Computed values

| Compound | Symmetry | System | Method | Remark | Result | observed |
|---|---|---|---|---|---|---|
| SnAuIn2 | No. 156 | - | PBE | - | density of states N(E) averaged over approximately E_F ± 0.2 eV 0.487 states/eV per atom | - |
| SrTiO3 | P4/mbm | +1.6% biaxial strain in the (110) plane | LDA | - | atomic volume 12 Å³ per atom | unstrained SrTiO3 (Pm-3m): volume 11.91 Å³/atom (diffraction) |
| Zn4CdS4Se | No. 160 | - | mBJ | - | calculated smallest direct gap 2.971 eV | - |
| TiWTa3C5 | No. 44 | - | PET-MAD-S 1.6 (machine-learned potential) | - | softest optical mode frequency at q = 0 (negative if unstable) -57.60 1/cm | - |
| AlBAs2 | No. 189 | - | rev-vdW-DF2 | - | mass per unit volume 3.925 g/cc; average nearest-neighbor distance 2.087 Å; lattice constant a 6.534 Å; first-shell ⟨d⟩ at the As site 2.009 Å | - |
| cubic gallium(III) antimonide | - | (001) biaxial strain, ε = +3% | MACE-MPA-0 (machine-learned potential) | - | softest optical mode frequency at q = 0 (negative if unstable) 190.1 1/cm | - |
| cristobalite-type BPO4 | I-4 | +1.6% biaxial strain in the (001) plane, other dimensions held | PBEsol | - | ε(0) 5 | - |
| Zn5Hg3Te8 | No. 156 | - | Stillinger-Weber (force field) | - | bulk modulus K 49 GPa | - |
| Au3In2Ag | C2/m | - | PBE | - | calculated E_gap 0.0 eV | - |
| NiFeC2O6 | No. 148 | - | MACE-MPA-0 (machine-learned potential) | not the ground state; without LO-TO splitting | highest Γ-point phonon frequency 1328 1/cm | - |
| ZnMgO2 | No. 115 | shear strain of +3.6% between the [110] and [001] directions | PET-OMat-S (machine-learned potential) | - | total energy per atom referenced to zero strain 3.480 meV atom⁻¹; shear component of the stress tensor 2.545 GPa | - |
| Ga2Au | No. 164 | - | PBE+SOC | doubtful | avg. Fermi velocity v_F 10.75 10⁵ m/s | - |
| Ba2TiTaO6 | P4/mmm | - | SevenNet-l3i5 (machine-learned potential) | - | enthalpy of formation -3.0 eV per atom | - |
| SnHfSr2O6 | No. 127 | - | PBEsol | doubtful | orientationally averaged effective hole mass (harmonic average) 2.215 mₑ | - |
| mercury dichloride | - | two-dimensional (2D) nanosheet | HSE06@PBE | - | calculated E_gap 3.8 eV | - |
| Cd4SSeTe2 | No. 6 | - | PBE | doubtful: the gap is so narrow that the bands may be crossed or inverted | calculated smallest direct gap 0.098 eV | - |
| AuLi3O2 | No. 167 | - | PBE | - | atomic volume 12 Å³ per atom | - |
| AlGaCo2 | No. 123 | (110) biaxial strain, ε = +2% | RPBE | - | calculated E_gap 0.0 eV | - |
| wurtzite InSb | P63mc | - | PBE | - | ΔE relative to the ZB phase 9.36 meV atom⁻¹ | - |
| MgZn | P63/mmc | +2% biaxial strain in the (0001) plane | LDA | - | calculated E_gap 0.0 eV | unstrained MgZn (oP4 (AuCd type), Pmma): band gap 0 eV (a metal, no gap) |
| YGaAl2O6 | R32 | - | PBEsol | - | mass per unit volume 5.286 g/cc; average nearest-neighbor distance 1.898 Å; lattice constant a 5.113 Å; unit cell dimension c 12.84 Å; average of the 3 shortest interatomic distances from the Ga site 1.905 Å | - |
| titania | No. 225 | with the lattice vectors of HfO2 | r2SCAN+SOC | - | orientationally averaged effective hole mass (harmonic average) 0.573 mₑ | unstrained TiO2 (anatase, I41/amd): hole mass 0.8 m_e (298 K) |
| TiHf3Se8 | - | two-dimensional (2D) nanosheet | rev-vdW-DF2 | - | CBM depth below vacuum 5.4 eV | - |
| AlGa5N6 | No. 8 | -1.2% uniaxial deformation along [010] | PBE | - | orientationally averaged effective hole mass (harmonic average) 0.481 mₑ; total energy per atom referenced to zero strain 1.569 meV atom⁻¹; uniaxial stress (+ tensile, − compressive) -3.495 GPa | - |
| MoSTe | No. 160 | +1% uniaxial deformation along [1-100] | r2SCAN+D3(BJ) | without LO-TO splitting | highest Γ-point phonon frequency 417 1/cm | - |
| BiPrSe2Cl2 | No. 99 | - | PBE+D3(BJ) | - | mass per unit volume 6.600 g/cc; average nearest-neighbor distance 2.824 Å; lattice constant a 4.309 Å; unit cell dimension c 7.844 Å; first-shell ⟨d⟩ at the Se site 3.042 Å | - |
| HfZr2O6 | I4/mmm | at 3 GPa | PET-OMAD-S (machine-learned potential) | - | atomic volume 11 Å³ per atom | - |
| rocksalt titanium monocarbide | - | - | PBE | - | bulk modulus K 252 GPa | bulk modulus 242 GPa (NaCl structure, from elastic constants) |
| CaF2-type cobalt disilicide | - | - | PBE | - | lattice constant a 5.358 Å; mass per unit volume 4.970 g/cc; average nearest-neighbor distance 2.320 Å | a = 5.35 Å (C1), density 4.92 g/cm³ (CaF2 type) |
| SnSiO4 | No. 9 | ε = -1.5% along [100], all other strain components zero | PBE | - | total energy per atom referenced to zero strain 1.148 meV atom⁻¹; uniaxial stress (+ tensile, − compressive) -0.866 GPa | - |
| InScN2 | No. 166 | - | BLYP | doubtful: it includes the strain energy of another functional's geometry | enthalpy of formation -0.7 eV per atom | - |
| CdMgSSe | Pmm2 | - | PBE | - | bulk modulus K 49 GPa | - |